First-principles data

Compound  Symmetry  System  experimental value  Functional  Remark  Result
Ge8S2Se5Te  Pm  -  -  rev-vdW-DF2  -  hole eff. mass (directional harmonic avg.) 0.409 m0
α-quartz SiO2  P3221  +2% uniaxial strain along [0001]  unstrained SiO2 (α-quartz, P3121): a = 4.913, c = 5.405 Å; unstrained SiO2 (β-quartz (low-temperature form, trigonal), P3121): density 2.65 g/cm³ (293 K)  PBEsol  -  cell length a 4.953 Å; unit-cell parameter c 5.562 Å; crystal density 2.533 g/cm3; mean NN distance 1.621 Å; smallest first-neighbour distance of oxygen 1.621 Å; maximum first-shell bond length around oxygen 1.625 Å
KNCO  R3m  -  -  GLLB-SC  -  computed minimum direct band gap 9.006 eV
Al2SiO5  C2/c  -  -  r²SCAN  -  energy difference ΔE with respect to the Pnnm phase 81.41 meV/atom
Cd2SeTe  P4/mmm  -  -  PBEsol  -  formation energy per atom -0.33 eV atom⁻¹
W3MoSe8  Pmm2  +3.6% uniaxial strain along [010]  -  PBE  -  hole eff. mass (directional harmonic avg.) 0.989 m0
Cu2MnGaSe4  I-4  +0.8% biaxial strain in the (001) plane  -  PBE  -  cell length a 5.677 Å; unit-cell parameter c 11.25 Å; crystal density 5.199 g/cm3; mean NN distance 2.438 Å; smallest first-neighbour distance of copper 2.426 Å; maximum first-shell bond length around copper 2.433 Å
Ag2CoO2  R-3m  -  -  RPBE  doubtful  D(E) averaged from about 0.2 eV below to about 0.2 eV above EF 0.394 states/eV per atom; spin polarization near the Fermi level -57.49 %
BeZn3Te4  P3m1  -  -  PBEsol  -  softest optical mode frequency at q = 0 (negative if unstable) 33.76 cm^-1; ⟨ε∞⟩ 8.382; isotropically averaged refractive index n(λ → ∞) 2.895
YLaTa2O8  C2  -  -  PBE  -  formation energy per atom -3.26 eV atom⁻¹
Ni6Ge2P  P-62m  -  -  LDA  -  cell volume per atom 11.1 Å^3/atom
Pd4PtGe  P-6m2  -  -  PBEsol  -  formation energy per atom -0.21 eV atom⁻¹
Ga5SbP6  P3m1  -  -  PBEsol  -  cell volume per atom 21.4 Å^3/atom
LiCl  P63mc  +1.6% uniaxial strain along [0001]  unstrained LiCl (Fm-3m): static permittivity 11.95  PBE  -  static dielectric constant κ 4.8
Ga2AlSb3  Cm  Cm order  -  PET-MAD-S 1.6+D3(BJ) (machine-learned potential)  -  formation energy per atom -0.21 eV atom⁻¹
phenacite-type Ge3N4  -  -3.6% biaxial strain in the (0001) plane  -  r²SCAN  -  cell volume per atom 11.7 Å^3/atom
Cd6Se5Te  R3  -  -  bond-order (force field)  -  shear modulus (VRH average) 15.67 GPa; Hill-averaged Young's modulus 41.95 GPa; C11 63.15 GPa; C12 34.18 GPa; C13 30.89 GPa; C33 72.64 GPa
SnO2  Pbca  -  SnO2 (P42/mnm): volume 11.91 Å³/atom (diffraction)  PBEsol  -  cell volume per atom 12.7 Å^3/atom
scheelite CaWO4  -  -  volume 13.03 Å³/atom (diffraction)  MACE-MPA-0 (machine-learned potential)  -  cell volume per atom 13.7 Å^3/atom
Zr2HfC3  P-3m1  -  -  PW91  -  computed energy band gap 0.00 eV
ZrNbCN  P4/mmm  -1.5% uniaxial strain along [001]  -  vdW-DF-cx  without LO-TO splitting  top zone-centre optical mode 591 cm^-1
L11 CuPt  R-3m  on the lattice of NiPt  -  PBE  -  average Fermi velocity 7.821 10⁵ m/s
Fe  Im-3m  -  a = 2.866 Å (bcc, 293 K, high-purity iron), density 7.86 g/cm³ (bc cubic, 293 K)  LDA  -  cell length a 2.751 Å; crystal density 8.905 g/cm3; mean NN distance 2.383 Å
In2SbP  P-4m2  -  -  r²SCAN0+D4  -  computed energy band gap 0.98 eV